With r2SCAN+rVV10, we obtain for As2 Ba1 Ge1 (space group I-42d) a G-modulus of 21.5 GPa, a Young's modulus of elasticity of 55.9 GPa, a Poisson's ratio of 0.30, a crystal density of 5.35 g/cm3, a hydrostatic bulk modulus of 42.2 GPa and a universal anisotropy index A^U of 0.50.
Calculations on Sc4 Se2 Si1 Te1 (space group P2/m) with r²SCAN yield a G-modulus of 49.7 GPa, a Young's modulus of elasticity of 123 GPa, a Poisson's ratio of 0.24, a crystal density of 4.70 g/cm3, a hydrostatic bulk modulus of 78.0 GPa and a universal anisotropy index A^U of 0.46.
With r²SCAN, we obtain for Y2Ni4CuGe3 (yttrium nickel copper germanide) (space group P-4m2) a G-modulus of 40.0 GPa, a Young's modulus of elasticity of 109 GPa, a Poisson's ratio of 0.37, a crystal density of 7.42 g/cm3, a hydrostatic bulk modulus of 134 GPa and a universal anisotropy index A^U of 1.6.
With r²SCAN, we obtain for Pd3AgSe (palladium silver selenide) (space group Pa-3) a G-modulus of 22.9 GPa, a Young's modulus of elasticity of 64.8 GPa, a Poisson's ratio of 0.41, a crystal density of 10.2 g/cm3, a hydrostatic bulk modulus of 125 GPa and a universal anisotropy index A^U of 0.34.
Calculations on Ca2NiIr4Ge3 (calcium nickel iridium germanide) (space group P-4m2) with r²SCAN yield a G-modulus of 51.9 GPa, a Young's modulus of elasticity of 140 GPa, a Poisson's ratio of 0.35, a crystal density of 10.7 g/cm3, a hydrostatic bulk modulus of 155 GPa and a universal anisotropy index A^U of 0.20.
With r2SCAN+rVV10, we obtain for C15H23NO5 (space group P1) a G-modulus of 7.3 GPa, a Young's modulus of elasticity of 18.7 GPa, a Poisson's ratio of 0.27, a crystal density of 1.37 g/cm3, a hydrostatic bulk modulus of 12.6 GPa and a universal anisotropy index A^U of 1.1.
With r²SCAN, we obtain for La3In2Al4 (space group C2/m) a G-modulus of 45.9 GPa, a Young's modulus of elasticity of 110 GPa, a Poisson's ratio of 0.20, a crystal density of 5.16 g/cm3, a hydrostatic bulk modulus of 58.6 GPa and a universal anisotropy index A^U of 0.34.
Calculations on Nb2Ru3Si2 (niobium ruthenium silicide) (space group R3m) with r²SCAN yield a G-modulus of 103 GPa, a Young's modulus of elasticity of 270 GPa, a Poisson's ratio of 0.31, a crystal density of 8.44 g/cm3, a hydrostatic bulk modulus of 237 GPa and a universal anisotropy index A^U of 0.04.
Calculations on Fe3GaGe2 (iron gallium germanide) (space group P6/mmm) with r²SCAN yield a G-modulus of 77.7 GPa, a Young's modulus of elasticity of 194 GPa, a Poisson's ratio of 0.25, a crystal density of 7.29 g/cm3, a hydrostatic bulk modulus of 128 GPa and a universal anisotropy index A^U of 0.41.
Calculations on BaSm2CoO5 (barium samarium cobalt oxide) (space group Immm) with r2SCAN+U yield a G-modulus of 63.5 GPa, a Young's modulus of elasticity of 165 GPa, a Poisson's ratio of 0.30, a crystal density of 7.33 g/cm3, a hydrostatic bulk modulus of 136 GPa and a universal anisotropy index A^U of 0.80.
With r²SCAN, we obtain for the Mg-Rh-Au compound Mg4RhAu3 (space group P4/mmm) a G-modulus of 42.7 GPa, a Young's modulus of elasticity of 112 GPa, a Poisson's ratio of 0.31, a crystal density of 9.80 g/cm3, a hydrostatic bulk modulus of 100 GPa and a universal anisotropy index A^U of 1.2.
Calculations on Y2Pd2Ga (space group Immm) with r²SCAN yield a G-modulus of 31.3 GPa, a Young's modulus of elasticity of 85.3 GPa, a Poisson's ratio of 0.36, a crystal density of 7.40 g/cm3, a hydrostatic bulk modulus of 102 GPa and a universal anisotropy index A^U of 1.2.
With r²SCAN, we obtain for Y2Ir6B (yttrium iridium boride) (space group Fm-3m) a G-modulus of 123 GPa, a Young's modulus of elasticity of 314 GPa, a Poisson's ratio of 0.28, a crystal density of 16.1 g/cm3, a hydrostatic bulk modulus of 239 GPa and a universal anisotropy index A^U of 0.04.
Calculations on IF3 (space group Pnma) with r2SCAN+rVV10 yield a G-modulus of 11.4 GPa, a Young's modulus of elasticity of 29.5 GPa, a Poisson's ratio of 0.30, a crystal density of 4.67 g/cm3, a hydrostatic bulk modulus of 22.2 GPa and a universal anisotropy index A^U of 3.3.
Calculations on BaZn2Sn2O7 (space group I4/mmm) with r²SCAN yield a G-modulus of 76.8 GPa, a Young's modulus of elasticity of 199 GPa, a Poisson's ratio of 0.30, a crystal density of 6.87 g/cm3, a hydrostatic bulk modulus of 162 GPa and a universal anisotropy index A^U of 0.15.
Calculations on the Nb-V-Mo compound NbVMo (space group I4mm) with r²SCAN yield a G-modulus of 34.2 GPa, a Young's modulus of elasticity of 97.2 GPa, a Poisson's ratio of 0.42, a crystal density of 8.53 g/cm3, a hydrostatic bulk modulus of 206 GPa and a universal anisotropy index A^U of 4.9. In the lab, NbVMo (alloy, Im-3m) shows a shear modulus of 61.1 GPa (Hill average of constants from in-situ neutron diffraction), a Young's modulus of 167.9 GPa (Hill average of constants from in-situ neutron diffraction), a Poisson's ratio of 0.375 (Hill average of constants from in-situ neutron diffraction) and a bulk modulus of 223.1 GPa (from elastic constants measured by in-situ neutron diffraction).